compound & space group & system & experiment & theory & remark & average volume per atom [Å³ per atom] \\
\hline
Fe7Co & Im-3m & -3% uniaxial strain along [110] & - & MACE-MPA-0 (machine-learned potential) & - & 11.7 \\
Fe3 Ga9 Pr2 & Cmcm & - & - & DFT (PBE) & - & 17.1 \\
rocksalt tantalum mononitride & - & - & TaN (P6/mmm): volume 11.31 Å³/atom (diffraction) & vdW-DF-cx & - & 10.6 \\
alpha-alane (aluminium hydride) & - & biaxially strained by -1.5% in the (10$\bar{1}$0) plane & unstrained AlH3 (Pnnm): volume 9.52 Å³/atom (293 K, diffraction) & DFT (PBE) & - & 8.3 \\
Co5 Ir1 Mo1 Ta1 & Amm2 & - & - & DFT (PBE) & - & 12.4 \\
MoReS4 & P-6m2 & - & - & PBEsol+D3(BJ)-ATM & - & 16.2 \\
Pt2 Se1 Te3 & Pm & - & - & DFT (PBEsol) & - & 23.1 \\
Mn2 Se1 Te1 & C222 & - & - & MACE-MPA-0+D3(BJ) (machine-learned potential) & doubtful & 28.1 \\
Cd3Se2Te & Cmc21 & - & - & SevenNet-l3i5+D3(BJ) (machine-learned potential) & - & 30.6 \\
Al1 Ga4 N6 Sb1 & P3m1 & - & - & PET-OMAD-S (machine-learned potential) & - & 12.1 \\
As2 Co2 La1 & I4/mmm & - & volume 17.21 Å³/atom (298 K, diffraction) & PET-OMat-S (machine-learned potential) & - & 17.4 \\
Hf1 N3 Ti1 V1 & I4mm & biaxially strained by +1.2% in the (001) plane & - & DFT (PBEsol) & - & 10.1 \\
Al1 Cs2 Cu1 I6 & Fm$\bar{3}$m & - & - & r2SCAN meta-GGA & - & 37.4 \\
C1 Ge5 Si5 Sn1 & Pm & [100] axis strained uniaxially by -2% & - & DFT (PBEsol) & - & 20.0 \\
S3 Se1 Sn4 & Pm$\bar{3}$m & - & - & DFT (PBEsol) & - & 24.3 \\
Hf2 O8 Ti1 Zr1 & P$\bar{4}$2m & biaxially strained by -3% in the (001) plane & - & SevenNet-l3i5 (machine-learned potential) & - & 10.6 \\
Co3PtSi4 & R3 & - & - & GFN1-xTB (tight binding) & - & 12.6 \\
Ge2 O8 Si1 Sn1 & C2/m & biaxially strained by +0.5% in the (001) plane & - & MS2 & - & 9.7 \\
Hf2 O8 Si1 Sn1 & I$\bar{4}$m2 & biaxially strained by -4.5% in the (110) plane & - & DFT (PBEsol) & - & 11.4 \\
Se2 Te1 Zn3 & P$\bar{3}$m1 & - & - & r2SCAN meta-GGA & - & 20.3 \\
Ge7 Si5 & Cm & biaxially strained by -2.4% in the (001) plane & - & PET-OMat-S (machine-learned potential) & - & 21.5 \\
TiSiC2 & P3m1 & P3m1 order with 38% unlike pairs & - & PET-OMAD-S (machine-learned potential) & - & 11.6 \\
AlB3N4 & Pmm2 & - & - & GFN1-xTB (tight binding) & doubtful: it relaxed to a cell whose proportions differ from the given one's by over 8% & 11.5 \\
Ca1 Fe2 O6 Sr1 & P4/mmm & - & - & DFT (PBE) & - & 11.1 \\